Formula, Space group, System, observed, Theory, Result
δ-SnCsI3, -, lattice parameters and atomic positions from r2SCAN+rVV10, -, HISS, calculated band gap 2.87 eV
Co2TiSi, Fm-3m, -, -, vdW-DF-cx, volume 11.6 Å³/atom
rutile CrO2, P42/mnm, -, -, vdW-DF2, longitudinal speed of sound 8.80 km/s; transverse speed of sound 4.86 km/s; Debye temperature 734 K
hetaerolite (Mn2ZnO4), -, -, "a = 5.75, c = 9.17 Å (hetaerolite)", PBEsol, lattice constant a 5.669 Å; lattice constant c 9.209 Å
Fe2Ca3Si3O12, Ia-3d, -, "formation enthalpy = -5771 kJ/mol (andradite, 298.15 K)", r2SCAN+U, formation energy -2.97 eV/atom
cotunnite-type SrH2, Pnma, -, "volume = 14.93 Å³/atom (293 K, diffraction)", optB86b-vdW, volume 14.6 Å³/atom
trippkeite CuAs2O4, -, -, -, r2SCAN+D3, bulk modulus 42 GPa
Cu4YBa2O8, Cmmm, -, -, revPBE+D3, elastic constant C33 182 GPa; elastic constant C44 10.5 GPa; elastic constant C66 52.1 GPa
hexagonal LiIO3, -, -, "electronic permittivity = 3.06 (along c, measured optical dielectric tensor)", r2SCANh, electronic permittivity 3.29
Sn2P2Se6, P21/c, -, band gap = 1.73 eV (single crystal), "HSE06, corrected for spin-orbit coupling", calculated band gap 1.91 eV
NaAsS2, P21/c, -, band gap = 2.23 eV, HSE06+D3, calculated band gap 2.03 eV
LiI, Fm-3m, -, "shear modulus = 10.89 GPa (NaCl structure, polycrystal, 298 K, Voigt-Reuss-Hill average of single-crystal constants, from single-crystal elastic constants), Young's modulus = 27.45 GPa (NaCl structure, polycrystal, 298 K, Voigt-Reuss-Hill average of single-crystal constants, from single-crystal elastic constants), Poisson's ratio = 0.264 (single crystal, 300 K), C11 = 28.5 GPa (300 K), C12 = 14.3 GPa (an adiabatic constant, at room temperature)", B3LYP, isotropic shear modulus 9.49 GPa; isotropic Young's modulus 24.2 GPa; isotropic Poisson's ratio 0.275; elastic constant C11 24.7 GPa; elastic constant C12 14.5 GPa; elastic constant C13 14.5 GPa